Calculated properties

| Formula | Symmetry | Case | Theory | Volume [Å³ per atom] | experiment |
|---|---|---|---|---|---|
| CsKTiF₆ | P312, #149 | - | rev-vdW-DF2 | 22.2 | - |
| GaAl3As2PSb | Cm | - | r²SCAN | 23.7 | - |
| MgHg₃S₂Se₂ | R3m, #160 | - | HSE | 21.5 | - |
| BaRh₂O₆ | P3̄1m, #162 | - | rev-vdW-DF2 | 14.6 | - |
| L12 TiPd3 | Pm-3m | -3% uniaxial strain along [111] | r²SCAN | 14.5 | unstrained TiPd3 (Pm-3m): volume 13.94 Å³/atom (diffraction) |
| Sc₂Ag₄Cu₂B | I4/mmm, #139 | - | r2SCAN+SOC | 16.0 | - |
| RbCN | Pmmn, #59 | - | optB88-vdW | 25.3 | - |
| V2MoCo9 | P-3m1 | - | HSE | 10.6 | - |
| AgHg₂InSe₄ | I4̄2m, #121 | - | PET-MAD-S 1.6 (machine-learned potential) | 28.9 | - |
| Na₂Ag₂ThS₄ | C2/m, #12 | - | r²SCAN | 23.2 | - |
| Mg₃S₂Se | Immm, #71 | - | LDA | 17.8 | - |
| RhCuTe4 | P2/m | at 8 GPa | HSE | 22.0 | - |
| Ga-III | - | - | TM | 17.0 | Ga (Cmcm): volume 18.68 Å³/atom (257 K, diffraction) |
| ScAu₄ | I4/m, #87 | +1.6% uniaxial deformation along [110] | HSE | 17.8 | - |
| ordered AlP₀.₈As₀.₂ | R3m, #160 | - | GGA-PBEsol | 20.9 | - |
| BiSbNb₂O₈ | Cm, #8 | - | LDA | 13.0 | - |